## orthorhombic ordered Sn1.5Si1.5Ge2C (#25), ε_biax = +1% in the (100) plane
r²SCAN results
lattice constant a: 3.767 Å
lattice constant b: 3.916 Å
lattice constant c: 16.52 Å
density: 5.145 g/cm³
mean distance to the nearest neighbour: 2.316 Å
shortest distance from Ge to its first shell of neighbours: 2.368 Å

## orthorhombic In (#67), under 1 GPa
PET-OMAD-S (machine-learned potential) results
volume: 25 Å³/atom
measured: In (I4/mmm) at ambient pressure: volume 26.14 Å³/atom (diffraction)

## orthorhombic Sr2BiNbO6 (#38)
SevenNet-0 (machine-learned potential) results
volume: 24 Å³/atom

## trigonal TaNbC (#156), ε_biax = -0.75% in the (0001) plane
GGA-PBEsol results
density of states within about 0.2 eV of the Fermi level: 0.296 states/eV per atom
energy relative to the unstrained cell: 2.767 meV/atom
mean in-plane stress, positive in tension: -4.178 GPa

## orthorhombic ZrP2 (#62), uniaxial [010] strain of +3%
GGA-PBEsol results
density of states within about 0.4 eV of the Fermi level: 0.182 states/eV per atom

## rhombohedral ordered CdAl0.5In1.5O4 (#166), +3.6% equibiaxial strain in (0001), other strain components zero
PET-MAD-S 1.6 (machine-learned potential) results
energy relative to the unstrained cell: 35.12 meV/atom
mean in-plane stress, positive in tension: 11.17 GPa

## tetragonal Bi2O2Se (#139), uniaxial [001] strain of +3%
GW (G0W0 from PBE) results
computed band gap: 1.2 eV

## orthorhombic Cu12Sn3Sb (#25)
GGA-PBEsol results
formation energy: 0.0 eV/atom

## PbZrNAs (P3m1), at 2 GPa
r²SCAN results
density of states within about 0.2 eV of the Fermi level: 0.377 states/eV per atom
mean Fermi velocity: 7.597 10⁵ m/s

## monoclinic ordered Mg0.5Cd0.5Cu2O3 (#8)
GGA-PBEsol results
remark: doubtful
volume: 12 Å³/atom

## WS2, ultrathin sheet, uniaxial strain of +1% parallel to the shortest primitive vector
optB88-vdW results
electron affinity: 4.2 eV

## ScNaF4 (R-3m), +2.4% uniaxial strain along [0001], other dimensions held
GGA-PBEsol results
energy relative to the unstrained cell: 1.692 meV/atom
uniaxial stress, positive in tension: 1.913 GPa

## tetragonal PbCdTe2 (#115)
GGA-PBEsol results
lowest optical phonon at the zone centre (negative if imaginary): 21.27 cm⁻¹

## rhombohedral YAlO3 (#167), ε_biax = +1.5% in the (0001) plane
GGA-PBE results
remark: without LO-TO splitting
highest zone-center phonon frequency: 711 cm-1

## trigonal Bi6Te5Se (#156)
PBE+D3 results
remark: doubtful: it includes the strain energy of another functional's geometry
formation energy: -0.2 eV/atom

## tetragonal Co2B (#140)
GGA-PBE results
net magnetic moment: 0.8 μB/atom
measured: saturation moment per atom 0.5222 μB (single crystal, easy-axis spontaneous magnetization from Arrott-Belov plots)

## CaNiPCl (I-4m2)
RPBE results
volume: 21 Å³/atom

## In2Ge2O7 (Fd-3m)
r²SCAN results
mean electron effective mass: 0.22 m_e

## orthorhombic ordered Ge0.375Si0.625 (#38), uniaxial [010] strain of -1.6%
LDA results
computed smallest direct gap: 0.353 eV

## 2H-SiC (P63mc), +1% biaxial strain in the (11-20) plane
GW (G0W0 from PBE) results
computed band gap: 3.0 eV
measured: unstrained SiC (2H, P63mc): band gap 3.2 eV

## In3AlGa2P3As3 (P31c)
MACE-MPA-0+D3(BJ) (machine-learned potential) results
volume: 24 Å³/atom

## tetragonal Sc2MnFeSi2 (#115), fixed La2MnFeSi2 cell
GGA-PBEsol results
mean distance to the nearest neighbour: 2.458 Å
mean distance from the Sc site to its 8 nearest neighbours: 2.820 Å

## ZrTi2GeO8 (P2), +1.5% uniaxial strain along [010]
GGA-PBEsol results
mean electron effective mass: 1.04 m_e

## cubic KGeI3 (#221)
TPSS results
mean electron effective mass: 0.10 m_e

## tetragonal VAl2 (#139)
GGA-PBEsol results
remark: not the ground state
density: 4.008 g/cm³
mean distance to the nearest neighbour: 2.620 Å
lattice constant a: 3.036 Å
lattice constant c: 9.434 Å
mean distance from the V site to its 14 nearest neighbours: 2.824 Å

## monoclinic HfVS4 (#14)
r²SCAN results
remark: doubtful: it includes the strain energy of another functional's geometry
formation energy: -1.3 eV/atom

## Zr3Ti3Hg2 (R32)
PET-OMat-S (machine-learned potential) results
shear modulus (Hill average): 61.78 GPa
Young's modulus (Hill average): 155.9 GPa
elastic constant C11: 187.8 GPa
elastic constant C12: 66.15 GPa
elastic constant C13: 74.74 GPa
elastic constant C33: 173.2 GPa

## monoclinic Mg3Zn3SSe5 (#8), ε_biax = +0.75% in the (001) plane
r²SCAN results
longest distance from Zn to its first shell of neighbours: 2.519 Å
strain normal to the (001) plane: -0.531 %

## rhombohedral CuSbOSe (#160), under 2 GPa
SevenNet-l3i5 (machine-learned potential) results
volume: 18 Å³/atom

## rutile TiO2, +3% [001]/[100] shear strain
GW (G0W0 from PBE) results
computed smallest direct gap: 3.189 eV
measured: unstrained TiO2 (rutile, P42/mnm): smallest direct gap 3.2 eV

## Bi4AsTe4I (C2/m), +1% biaxial strain in the (100) plane
PBE+D3 results
energy relative to the unstrained cell: 1.305 meV/atom
mean in-plane stress, positive in tension: 0.598 GPa

## LaGd3O4Cl4 (Amm2)
PBE+U results
formation energy: -3.5 eV/atom